Computed values

crystal, symmetry, system, method, volume [Å³/atom], experimental value
Ag2ZnPbS4, I-4, -1.5% biaxial strain in the (001) plane, SOGGA, 22.5, -
La2Rh, Fm-3m, -, r²SCAN, 29.5, -
MgCd3Hg2S6, P3m1, -, r²SCAN, 25.2, -
Be2CdZn3Te6, P3m1, -, LDA, 25.9, -
GeSi3, P-4m2, "ε_[100] = +1.6%, uniaxial", r²SCAN, 20.9, -
WMo2S2Se4, Cm, -, r2SCAN+D3(BJ), 19.7, -
Hf2SnS3Se3, R3, -, vdW-DF3-opt2, 24.2, -
TeO2, Pmc21, -, HSE06+D3(BJ), 14.9, TeO2 (P41212): volume 14.66 Å³/atom (diffraction)
Pt2SSe, P-4m2, "ε_[110] = -2%, uniaxial", PET-OMAD-S (machine-learned potential), 19.7, -
ZrAuAl, P-6m2, -, GGA-PBEsol, 18.1, -
MgWPd6, P4/mmm, -, PET-OMAD-S (machine-learned potential), 14.7, -
CuInSn, R-3m, -, r²SCAN, 21.4, -
Ti2WAl, P4/mmm, -, GGA-PBEsol, 15.7, -
VIr2Zn, P4/mmm, under 8 GPa, r²SCAN, 13.3, -
MgCdZnSe3, Cm, -, r²SCAN, 25.8, -
ZnYPd2, P4/mmm, -, TM, 17.3, -